First-principles data

compound & symmetry & functional & result & expt. \\
\hline
K2PdSe10 & Pbam & vdW-DF3-opt2 & a 8.229 angstrom; b 16.316 angstrom; length of lattice vector c 10.958 angstrom & - \\
iridarsenite (IrAs2) & P21/c & PBEsol & E_form -0.49 eV per atom & - \\
spinel LiTi2O4 & Fd-3m & revPBE+D3 & net magnetic moment μ 0.00 μ_B/atom & - \\
wurtzite cadmium(II) selenide & P6_3mc & rev-vdW-DF2 & elastic modulus C33 76.5 GPa; elastic modulus C44 11.5 GPa; elastic modulus C66 12.7 GPa & C33 = 84.51 GPa (single crystal, 300 K), C44 = 13.17 GPa (single crystal, 298 K), C66 = 14 GPa (hexagonal, class 6mm) \\
osbornite (titanium(III) nitride) & - & LDA & incompressibility 322 GPa & bulk modulus = 270 GPa (polycrystal, 298 K) \\
InF3 (indium trifluoride) & R-3c & LAK & cell volume per atom 14.4 Å^3/atom & volume = 15.19 Å³/atom (diffraction) \\
pyrite-type silicon diarsenide & - & revPBE & a 6.133 angstrom & a = 6.023 Å (diffraction) \\
Sr3Cr2O8 & R-3m & r2SCAN+U & E_form -2.67 eV per atom & - \\